Cu3RhCa2 (R-3m)
functional: DFT-r2SCAN
magnetic moment: 0.00 μ_B/atom

PrLiS2 (R-3m)
functional: DFT-r2SCAN
remark: 4f moments left out
magnetic moment: 0.00 μ_B/atom

MnSrN2 (Pbca)
functional: DFT-r2SCAN
magnetic moment: 0.00 μ_B/atom

In2MgTe2Se2 (C2)
functional: DFT-r2SCAN
magnetic moment: 0.00 μ_B/atom

Ti2ZrH4 (Fd-3m)
functional: DFT-PBEsol
magnetic moment: 0.00 μ_B/atom

FeO (C2/m)
functional: DFT-HSE06
magnetic moment: 0.00 μ_B/atom

VY3O6 (R-3)
functional: DFT-r2SCAN
remark: the magnetic order is undecided
magnetic moment: 0.20 μ_B/atom

NiRe (P4/mmm)
functional: DFT-r2SCAN
magnetic moment: 0.00 μ_B/atom

TbRh2Ge2 (I4/mmm)
functional: DFT-r2SCAN
remark: 4f moments left out
magnetic moment: 0.00 μ_B/atom
experimental value: saturation moment per atom 1.76 μB (in a saturating field, 1.5 K, extraction magnetometry)

Ca2Al2O5 (Ima2)
functional: r2SCAN+rVV10
magnetic moment: 0.00 μ_B/atom

BeYNaF6 (P2_1/m)
functional: DFT-r2SCAN
magnetic moment: 0.00 μ_B/atom

As2Se2S (C2/m)
functional: rev-vdW-DF2
magnetic moment: 0.00 μ_B/atom

RhZrSb (F-43m)
functional: r2SCAN+rVV10
magnetic moment: 0.00 μ_B/atom

BiPdCa (Pnma)
functional: DFT-r2SCAN
magnetic moment: 0.00 μ_B/atom

ScBa2Cl7 (P2_1)
functional: r2SCAN+rVV10
magnetic moment: 0.00 μ_B/atom

Sc4IrAl3 (Pmmm)
functional: DFT-r2SCAN
magnetic moment: 0.00 μ_B/atom